compound, space group, expt., functional, remark, result
Hf3ReS8, "Pmm2, #25", -, PBE+D3(BJ), -, formation energy -1.2 eV/atom
WMoSe4, P-6m2, "Mo0.5W0.5Se2 (monolayer, P63/mmc): optical gap = 1.65 eV (monolayer, 12 K, photoluminescence)", GW (G0W0@LDA), doubtful, calculated band gap 1.3 eV
AlB3N4, "P3m1, #156", -, GW (G0W0@PBE), -, calculated smallest direct gap 6.596 eV
Au2Hf, "I4/mmm, #139", -, DFT (r2SCAN), -, lowest optical phonon at the zone centre (negative if imaginary) 93.08 cm⁻¹